First-principles data

1. Rb2ErCl5 (Pnma): HSE06 hybrid DFT (remark: 4f levels left out) calculated direct band gap 6.25 eV
2. arsenopyrite-type RhP2 (P21/c): HSE06 hybrid DFT calculated direct band gap 1.16 eV
3. Mo3Te2Se4 (C2/c): HSE06 hybrid DFT calculated direct band gap 1.50 eV
4. ferrous oxide (FeO) (C2/m): HSE06 hybrid DFT calculated direct band gap 1.72 eV
5. stannite-type CuZn2GaS4: HSE06 hybrid DFT calculated direct band gap 2.63 eV, calculated Eg (with SOC) 2.63 eV
6. Ta3V2Ir5Ge5 (I-4m2): r2SCAN meta-GGA calculated direct band gap 0.95 eV
7. NaLa2BiSeS (P-3m1): HSE06 hybrid DFT calculated direct band gap 0.98 eV
8. CsAgSiTe3 (Cmme): HSE06 hybrid DFT calculated direct band gap 1.68 eV
9. columbite-type zinc metavanadate: r2SCAN meta-GGA calculated direct band gap 2.48 eV [expt.: ZnV2O6 (C2/m): smallest direct gap = 2.6 eV (powder, diffuse reflectance)]
10. B6TeO12 (R-3): HSE06 hybrid DFT calculated direct band gap 5.85 eV
11. Mg6TaO8 (Cmme): HSE06 hybrid DFT calculated direct band gap 1.65 eV
12. ZnGa2SnN4 (I-4): HSE06 hybrid DFT calculated direct band gap 1.98 eV, calculated Eg (with SOC) 1.98 eV, D_calc 6.38 g cm⁻³, energy above the convex hull of competing phases 30 meV/atom
13. LiGa2Al3O8 (P4332): HSE06 hybrid DFT calculated direct band gap 5.95 eV, calculated Eg (with SOC) 5.92 eV
14. zinc arsenide (Zn3As2) (P-42_1m): r2SCAN meta-GGA calculated direct band gap 0.33 eV [expt.: Zn3As2 (I41/acd): band gap = 1.0 eV]
15. GaSiAs (P4_12_12): r2SCANh calculated direct band gap 1.96 eV, D_calc 4.26 g cm⁻³
16. MgHgS2 (C2/m): HSE06 hybrid DFT calculated direct band gap 3.16 eV, D_calc 5.16 g cm⁻³